compound  symmetry  case  measured  theory  remark  result
CdZnS2  Pmm2  P substituting for S (next to 4 Cd), 1 in 12  -  LDA  -  calculated largest eigenvalue gap in the neighborhood of the Fermi level 0.766 eV; calculated HOMO-LUMO gap 0.000 eV
Ba2BiTaO6  R-3  Cs substituting for Ba, 1 in 8  Ba2BiTaO6 (R-3): band gap = 3.2 eV (film, 40 nm, optical absorption)  HSE06  -  calculated largest eigenvalue gap in the neighborhood of the Fermi level 3.773 eV; calculated HOMO-LUMO gap 0.000 eV
Mg4RbSb3  #166  Bi_Mg (4-fold site), 1/16 substitution  -  r²SCAN  -  calculated largest eigenvalue gap in the neighborhood of the Fermi level 0.476 eV; calculated HOMO-LUMO gap 0.000 eV
AgBGeO4  #82  Be_B, 1/4 substitution  -  PBEsol  -  calculated largest eigenvalue gap in the neighborhood of the Fermi level 1.611 eV; calculated HOMO-LUMO gap 0.000 eV
calcium pyrotantalate  #227  Au_Ta, 1/8 substitution  -  TM  -  calculated largest eigenvalue gap in the neighborhood of the Fermi level 1.520 eV; calculated HOMO-LUMO gap 0.316 eV
NaNb3O8  Pmmn  -  -  MGGAC  -  calculated largest eigenvalue gap in the neighborhood of the Fermi level 3.346 eV; calculated HOMO-LUMO gap 3.346 eV
alpha-tellurium(IV) oxide  #92  -  band gap = 3.69 eV (powder, 295 K, diffuse reflectance)  r2SCAN+rVV10  -  calculated largest eigenvalue gap in the neighborhood of the Fermi level 3.418 eV; calculated HOMO-LUMO gap 3.418 eV
HgCd7S7Se  #160  -  -  MS1  -  calculated largest eigenvalue gap in the neighborhood of the Fermi level 0.521 eV; calculated HOMO-LUMO gap 0.521 eV
Sb2AsS2  #12  -  -  r2SCAN+D3(BJ)-ATM  -  calculated largest eigenvalue gap in the neighborhood of the Fermi level 0.402 eV; calculated HOMO-LUMO gap 0.402 eV
K2ScTlI6  R3  Se substituting for I (site 2 of 2), 1 in 24  -  RS-DDH  doubtful  calculated largest eigenvalue gap in the neighborhood of the Fermi level 2.395 eV
Bi2Sb2S3Se3  -  Si_Sb (6-fold site) in a sheet, 1/12 substitution  -  HSE06  -  calculated largest eigenvalue gap in the neighborhood of the Fermi level 1.320 eV; maximum atom-resolved spin moment 0.077 Bohr magnetons
NiAs-type MgTe  P63/mmc  In substituting for Mg, 1 in 24  undoped MgTe (phase not stated): band gap = 3.49 eV  HSE06  -  calculated largest eigenvalue gap in the neighborhood of the Fermi level 0.753 eV; calculated HOMO-LUMO gap 0.000 eV
GaHg2CuSe4  #121  Cd_Hg, 1/8 substitution  -  HSE03  -  calculated largest eigenvalue gap in the neighborhood of the Fermi level 0.404 eV; calculated HOMO-LUMO gap 0.404 eV
MgCd5S2Te4  P1  -  -  PBEsol  -  calculated largest eigenvalue gap in the neighborhood of the Fermi level 0.405 eV; calculated HOMO-LUMO gap 0.405 eV
Hg2Cd2SSe3  #156  S_Se[0] (site 1 of 3), 32-atom host supercell  -  HSE06  -  calculated largest eigenvalue gap in the neighborhood of the Fermi level 0.588 eV; calculated HOMO-LUMO gap 0.588 eV
Y2FrF7  #65  Y_i[0], 30-atom host supercell  -  HSE06  -  calculated largest eigenvalue gap in the neighborhood of the Fermi level 6.634 eV; calculated HOMO-LUMO gap 0.682 eV; total spin moment ms of the cell 1 Bohr magnetons; maximum atom-resolved spin moment 0.209 Bohr magnetons